Calculated properties

Crystal, Symmetry, System, Theory, Remark, Result, experimental value
monoclinic Sn2GeSiO8, No. 3, "neutral tin antisite on the germanium site, 48-atom host supercell, chemical potentials taken from the elemental phases", PET-OMat-S (machine-learned potential), -, formation enthalpy 0.53 eV, -
orthorhombic HfTi3N2 (010), No. 38, 3.5 Å thick, PBEsol, -, density of electronic states g(E) within roughly 0.2 eV on either side of the Fermi level 0.810 states/eV per atom, -
Ga4Al4P5As3, P1, -, PBE, -, a-axis length 3.957 Å; lattice parameter b 6.847 Å; lattice constant c 13.11 Å, -
cubic CsRbLiInCl6, No. 216, -, PBEsol, -, electron band mass 0.48 m₀, -
CsY, -, "(10-10) film, approximately 8 Å thick, with K on the outermost Cs sites", LDA, -, density of electronic states g(E) within roughly 0.2 eV on either side of the Fermi level 1.581 states/eV per atom, -
orthorhombic FeSbAs, No. 31, -, LDA, -, theoretical energy gap between occupied and unoccupied states 0.000 eV, -
orthorhombic sodium bismuth disulfide (100), No. 43, 9.9 Å thick, HSE06@PBE, -, CBM depth below vacuum 3.76 eV, -
trigonal MoSiC2, No. 156, "neutral silicon vacancy (site 1 of 2), 32-atom host supercell, chemical potentials taken from the elemental phases", PET-OMAD-S (machine-learned potential), -, formation enthalpy 5.88 eV, -
alpha-quartz germanium(IV) oxide (0001), No. 152, 13.3 Å thick, PBEsol, doubtful, mean nearest-neighbour distance 1.762 Å; shortest nearest-neighbor distance 1.754 Å, -
α-germanium(II) selenide, -, -, rev-vdW-DF2, -, cell volume per atom 23.4 A^3/atom, volume = 22.57 Å³/atom (diffraction)
lithium gallium diselenide, -, "(11-20) film, thickness: approx. 8 Å, indexing: ordered cell, substitution: Te for outermost Se", r²SCAN+D4, -, valence band maximum below the vacuum level 5.94 eV, -
monoclinic Mo4SSe7, No. 6, "neutral selenium antisite on the molybdenum site (site 1 of 4), 24-atom host supercell, chemical potentials taken from the elemental phases", PBE+D3(BJ), -, formation enthalpy 5.27 eV, -
orthorhombic Li2RuSb2, No. 63, -, LDA, -, ΔE_f -0.16 eV/atom, -
monoclinic In2GaAl2Sb5, No. 8, -, r2SCAN, -, a-axis length 7.727 Å; lattice parameter b 22.38 Å; lattice constant c 4.464 Å, -
orthorhombic CaGa (100), No. 63, 3.9 Å thick, PW91, doubtful: it includes the strain energy of another functional's geometry, E_surf 0.78 J/m2, -
monoclinic TiGe2O6 (001), No. 5, 17.6 Å thick, PBE+U, -, CBM depth below vacuum 4.15 eV, -
MnP-type tungsten monophosphide, -, -, PBE, -, density of electronic states g(E) within roughly 0.2 eV on either side of the Fermi level 0.411 states/eV per atom, -
YSc4N5, C2/m, "neutral Sc vacancy (site 2 of 2), 30-atom cell, from the pure elements", BLYP, doubtful: it includes the strain energy of another functional's geometry, formation enthalpy 8.77 eV, -
hexagonal Ge3Si (10-10), No. 186, 13.9 Å layer with hydrogen surface passivation, PBE, -, theoretical electronic band gap 0.63 eV, -
trigonal vanadium(IV) sulfide, No. 164, "sheet, layer count 1", LDA (VWN), -, density of electronic states g(E) within roughly 0.2 eV on either side of the Fermi level 0.783 states/eV per atom, -
rock-salt LiCl, Fm-3m, "(110) surface, 14.3 Å film", PBE, doubtful: it includes the strain energy of another functional's geometry, E_surf 0.30 J/m2, -
orthorhombic InGa4P5, No. 44, "neutral indium antisite on the gallium site (site 2 of 2), 30-atom host supercell, chemical potentials taken from the elemental phases", PBEsol+D3(BJ), doubtful: it includes the strain energy of another functional's geometry, formation enthalpy 0.25 eV, -
wurtzite cadmium(II) telluride (10-10), No. 186, 12.1 Å thick, LDA, doubtful: it includes the strain energy of another functional's geometry, E_surf 0.30 J/m2, -
trigonal SrMg2Bi2, No. 164, -, PBE+D3(BJ), -, theoretical largest spacing between adjacent energy levels near the Fermi level 0.544 eV; theoretical energy gap between occupied and unoccupied states 0.544 eV, -